## L12 ScAl3 (space group Pm-3m)
LAK results
E_form: -0.47 eV atom⁻¹
measured: formation enthalpy = -174 kJ/mol (L12 ordered cubic, 300 K)

## Na2Zn3(SeO3)4 (space group C2/c)
r2SCAN meta-GGA results
volume: 14.2 Å^3/atom
measured: volume = 14.16 Å³/atom (293 K, diffraction)

## SiS2-type BeBr2
OFR2 results
E_form: -1.05 eV atom⁻¹
measured: formation enthalpy = -355.7 kJ/mol, or -1.229 eV/atom (powder, 298.15 K, evaluated thermochemical table)

## pyrite FeS2 (space group Pa-3)
DFT-LDA results
elastic stiffness c33: 487 GPa
elastic stiffness c44: 133 GPa
elastic stiffness c66: 133 GPa
measured: C44 = 105.5 GPa (pyrite, single crystal, 298 K)

## zinc-blende BP (space group F-43m)
r2SCAN+D3 results
volume: 11.5 Å^3/atom
measured: volume = 11.77 Å³/atom (diffraction)

## wittichenite (BiCu3S3)
RPBE results
remark: the highest polar mode's
frequency of the q = 0 transverse optical mode: 310 cm-1

## sulvanite Cu3NbS4 (space group P-43m)
HSE06 hybrid DFT results
lattice parameter a: 5.565 angstrom
measured: a = 5.501 Å (powder XRD)

## sulvanite Cu3VS4
r2SCAN, harmonic results
maximum phonon frequency at Γ with the non-analytical term correction: 460 cm-1

## orthorhombic NaBaP3O9 (space group P2_12_12_1)
HSE06+D3 results
E_form: -2.59 eV atom⁻¹

## bcc Cr
BLYP results
volume: 12.2 Å^3/atom
measured: volume = 11.99 Å³/atom (diffraction)

## B11 ZrAg (space group P4/nmm)
r2SCAN-L results
volume: 20.2 Å^3/atom
measured: volume = 19.85 Å³/atom (diffraction)

## C54 TiSi2
r2SCAN meta-GGA results
volume: 14.0 Å^3/atom
measured: volume = 14.14 Å³/atom (diffraction)